Calculated properties

DFT (r2SCAN) gives AlOs3Y2 in P63/mmc an E_form of -0.41 eV atom⁻¹.
r2SCAN+U gives MnRbCs2O4 in P21/m (remark: the crystal is unstable) a decomposition energy per O2 released of 5.70 eV per molecule.
DFT-PBE gives cesium molybdate in C2/m a V/N of 24.4 Å3/atom. Experiment gives Cs2MoO4 (Pnma) a volume of 23.15 Å³/atom (diffraction).
DFT (r2SCAN) predicts that Ir11Gd2B7 in Pm has an E_form of -0.47 eV atom⁻¹.
DFT-PBE predicts that YMg7 in Cmcm has a V/N of 24.1 Å3/atom.
hybrid DFT (HSE06) gives RbBrCl2 in P4/mmm a theoretical energy gap of 2.99 eV.
HSEsol predicts that Pb2RbBr5 in Cmmm has an E_form of -1.18 eV atom⁻¹.
DFT (r2SCAN) gives calcium tellurite in P21 a magnetization M of 0.00 μB/atom.